{"compound": "Fe5O8", "system": "film with its surfaces parallel to the (110) planes, approx. thickness 10 Å, Se instead of the outermost O", "method": "PBEsol", "magnetic moment per atom [Bohr magnetons per atom]": 1.08}
{"compound": "Ta2Co3Ru", "space_group": "R-3m", "method": "PBEsol", "remark": "doubtful", "magnetic moment per atom [Bohr magnetons per atom]": 0.07}
{"compound": "orthorhombic O4TiV", "space_group": "P2_12_12_1, No. 19", "method": "r²SCAN", "magnetic moment per atom [Bohr magnetons per atom]": 0.17}
{"compound": "tetragonal CoNi2PdPt2", "space_group": "I-4m2, No. 119", "method": "PBEsol", "magnetic moment per atom [Bohr magnetons per atom]": 0.66}
{"compound": "hexagonal MnSn", "space_group": "P6/mmm, No. 191", "system": "(10-11) surface plane, film 4.2 angstroms in thickness", "method": "HSE06", "magnetic moment per atom [Bohr magnetons per atom]": 2.00}
{"compound": "PdNiF6", "space_group": "R-3", "method": "r²SCAN", "magnetic moment per atom [Bohr magnetons per atom]": 0.25, "measured": "saturation moment per atom 0.177 μB (LiSbF6 type, 4.2 K, magnetization vs 1/H)"}
{"compound": "monoclinic S4Te2Ti2V", "space_group": "C2/m, No. 12", "method": "HSE06+D3(BJ)", "magnetic moment per atom [Bohr magnetons per atom]": 0.20}
{"compound": "rhombohedral F6KOs", "space_group": "R-3, No. 148", "system": "(11-20) surface plane, film 3.8 angstroms in thickness", "method": "r²SCAN", "magnetic moment per atom [Bohr magnetons per atom]": 0.38}
{"compound": "monoclinic CaCl6CsMn", "space_group": "C2, No. 5", "system": "(100) surface plane, film 3.5 angstroms in thickness", "method": "HSE06", "magnetic moment per atom [Bohr magnetons per atom]": 0.44}
{"compound": "tetragonal CoMn2", "space_group": "I4_1/amd, No. 141", "system": "(001) surface plane, film 5.2 angstroms in thickness", "method": "r²SCAN", "remark": "not the ground state", "magnetic moment per atom [Bohr magnetons per atom]": 3.29}
{"compound": "cubic Fe", "space_group": "Fm-3m, No. 225", "system": "(111) surface plane, film 9.8 angstroms in thickness", "method": "PBEsol", "remark": "doubtful", "magnetic moment per atom [Bohr magnetons per atom]": 0.28}
{"compound": "VRu2Si", "space_group": "P42/mmc", "method": "PBEsol", "magnetic moment per atom [Bohr magnetons per atom]": 0.10}
{"compound": "CoPd", "system": "film with its surfaces parallel to the (10-10) planes, thickness ≈ 9 Å, indexed as {211} in the underlying cubic cell", "method": "TM", "magnetic moment per atom [Bohr magnetons per atom]": 1.07}
{"compound": "hexagonal Co4FePt", "space_group": "P6/mmm, No. 191", "method": "PBEsol", "magnetic moment per atom [Bohr magnetons per atom]": 1.62}
{"compound": "tetragonal CoGe2RuSr", "space_group": "I-4m2, No. 119", "system": "(100) surface plane, film 4.1 angstroms in thickness", "method": "r2SCAN+rVV10", "magnetic moment per atom [Bohr magnetons per atom]": 0.41}
{"compound": "tetragonal CuNpOP", "space_group": "P4/nmm, No. 129", "method": "HSE06", "magnetic moment per atom [Bohr magnetons per atom]": 0.75}
{"compound": "L12 MnNi3", "space_group": "Pm-3m", "method": "rSCAN", "magnetic moment per atom [Bohr magnetons per atom]": 1.37, "measured": "saturation moment per atom 1.02 μB (atomically ordered)"}
{"compound": "GdF3", "space_group": "Pnma", "method": "HSE06", "magnetic moment per atom [Bohr magnetons per atom]": 1.75, "measured": "saturation moment per atom 1.75 μB (powder, 2 K, VSM magnetometry)"}
{"compound": "orthorhombic Al6CoFe2Ru3", "space_group": "Amm2, No. 38", "method": "WC", "magnetic moment per atom [Bohr magnetons per atom]": 0.24}
{"compound": "cubic CrIr3", "space_group": "Pm-3m, No. 221", "method": "LDA (VWN)", "magnetic moment per atom [Bohr magnetons per atom]": 0.28}
{"compound": "cubic CrCsF6Rb2", "space_group": "Fm-3m, No. 225", "method": "DD-RSH-CAM", "magnetic moment per atom [Bohr magnetons per atom]": 0.30}
{"compound": "monoclinic Ni7Zn3", "space_group": "C2/m, No. 12", "system": "(100) surface plane, film 12.4 angstroms in thickness", "method": "PBEsol", "magnetic moment per atom [Bohr magnetons per atom]": 0.20}
{"compound": "orthorhombic AsCrTe", "space_group": "Pca2_1, No. 29", "system": "(100) surface plane, film 6.3 angstroms in thickness", "method": "HSE12", "magnetic moment per atom [Bohr magnetons per atom]": 1.00}
{"compound": "monoclinic O8SrV3", "space_group": "C2/m, No. 12", "system": "(100) surface plane, film 4.3 angstroms in thickness", "method": "r2SCAN+SOC", "magnetic moment per atom [Bohr magnetons per atom]": 0.08}
{"compound": "orthorhombic BaO8Sr3V2", "space_group": "Amm2, No. 38", "method": "vdW-DF", "magnetic moment per atom [Bohr magnetons per atom]": 0.13}
{"compound": "EuFCl", "space_group": "P4/nmm", "system": "(100) surface, 8.0 Å film", "method": "r²SCAN", "magnetic moment per atom [Bohr magnetons per atom]": 2.33}
{"compound": "CsPrS2", "space_group": "R-3m", "method": "r²SCAN", "remark": "doubtful: the cell isn't fully relaxed", "magnetic moment per atom [Bohr magnetons per atom]": 0.50}
{"compound": "hexagonal Sn2V", "space_group": "P6_422, No. 181", "system": "(0001) surface plane, film 12.1 angstroms in thickness", "method": "r²SCAN", "remark": "doubtful", "magnetic moment per atom [Bohr magnetons per atom]": 0.55}
{"compound": "tetragonal BaFe2O6Sr2", "space_group": "I4/mmm, No. 139", "system": "(101) surface plane, film 7.6 angstroms in thickness", "method": "HSE06", "remark": "not the ground state", "magnetic moment per atom [Bohr magnetons per atom]": 0.91}
{"compound": "orthorhombic FePt3V2", "space_group": "Cmmm, No. 65", "system": "(010) surface plane, film 17.0 angstroms in thickness", "method": "r²SCAN", "remark": "not the ground state; doubtful", "magnetic moment per atom [Bohr magnetons per atom]": 0.63}
{"compound": "orthorhombic Fe7Mn", "space_group": "Cmmm, No. 65", "system": "(100) surface plane, film 6.9 angstroms in thickness", "method": "HSE12s", "magnetic moment per atom [Bohr magnetons per atom]": 3.17}
{"compound": "trigonal Cr2O6Ti", "space_group": "P-31m, No. 162", "method": "LDA", "magnetic moment per atom [Bohr magnetons per atom]": 0.44}